DFT results

Within PBE, Fe3Co4Ni2Si3 in No. 164 is found to have a density of states N(E) averaged over approximately EF ± 0.4 eV of 0.879 states/eV per atom, a spin polarization ratio near the Fermi energy of -49.78 % and a largest single-site spin moment (m_max) of 2.762 Bohr magnetons.
IrIn in No. 221 (ε_biax = +1% in the (001) plane) was studied in PBE, where its crystal density equals 14.79 g/cc, its mean NN distance equals 2.819 Å, its shortest bond length from Ir to its first coordination sphere equals 2.819 Å, its d_max from Ir to its first coordination shell equals 2.819 Å and its (001) out-of-plane strain equals -2.126 %.
Within HSE03, NaCuH2S2 in No. 49 (ε_biax = +0.5% in the (010) plane) is found to have a calculated bandgap of 2.82 eV.
Al2PAs in No. 160 (ε_biax = +0.5% in the (0001) plane) was studied in PBEsol, where its static εr equals 11.1.
Within MACE-MPA-0 (machine-learned potential), Li3Ti2SbO6 in No. 12 (remark: doubtful: it relaxed to a cell whose proportions differ from the given one's by over 8%; without LO-TO splitting) is found to have a highest optical phonon frequency at Γ of 500 cm^-1.
Si3Ge5 in P-43m was studied in GFN1-xTB (tight binding), where its cell volume per atom equals 23.4 Å^3/atom.
Within PBE+U, Li4MnVO6 in No. 15 is found to have a cell volume per atom of 8.8 Å^3/atom.
WMo4C5 in No. 38 (ε_biax = -0.8% in the (001) plane) was studied in MACE-MPA-0 (machine-learned potential), where its total energy per atom referenced to zero strain equals 3.100 meV/atom and its ⟨σ∥⟩ (tension positive) equals -6.069 GPa.
Zr3Ag in No. 221 (ε_biax = -1% in the (001) plane) was studied in r2SCAN, where its density of states N(E) averaged over approximately EF ± 0.2 eV equals 1.321 states/eV per atom, its ⟨vF⟩ equals 2.702 10⁵ m/s, its total energy per atom referenced to zero strain equals 1.620 meV/atom and its ⟨σ∥⟩ (tension positive) equals -1.156 GPa.
Within PET-OMAD-S+D3(BJ) (machine-learned potential), In6PAs4Sb in Pm is found to have a cell volume per atom of 27.8 Å^3/atom.
MgSnAs2 in No. 160 (uniaxially strained by -3% along [0001]) was studied in MACE-MPA-0 (machine-learned potential), where its cell volume per atom equals 28.2 Å^3/atom.
Within PET-OMat-S (machine-learned potential), YbAl2Sb2 in P-3m1 is found to have a cell volume per atom of 25.4 Å^3/atom.
Within PBE, Mo6Mn6P7 in No. 174 is found to have a cell volume per atom of 13.2 Å^3/atom.
YGa4N5 in No. 71 was studied in MACE-MPA-0+D3(BJ) (machine-learned potential) (remark: without LO-TO splitting), where its highest optical phonon frequency at Γ equals 622 cm^-1.
An atomically thin sheet of Ga2TeSe (biaxial in-plane strain ε = +3%) was studied in MACE-MPA-0 (machine-learned potential) (remark: without LO-TO splitting), where its highest optical phonon frequency at Γ equals 249 cm^-1.
β-Ge3N4 (ε_biax = +0.5% in the (0001) plane) was studied in PBE, where its length of lattice vector a equals 8.198 Å, its length of lattice vector c equals 3.117 Å, its crystal density equals 5.015 g/cc, its mean NN distance equals 1.865 Å, its shortest bond length from Ge to its first coordination sphere equals 1.865 Å and its d_max from Ge to its first coordination shell equals 1.877 Å. Measurements on unstrained Ge3N4 (P63/m) find a = 8.032 Å (powder diffraction). Measurements on unstrained Ge3N4 (rhombohedral, R-3) find a density of 5.25 g/cm³ (pycnometry).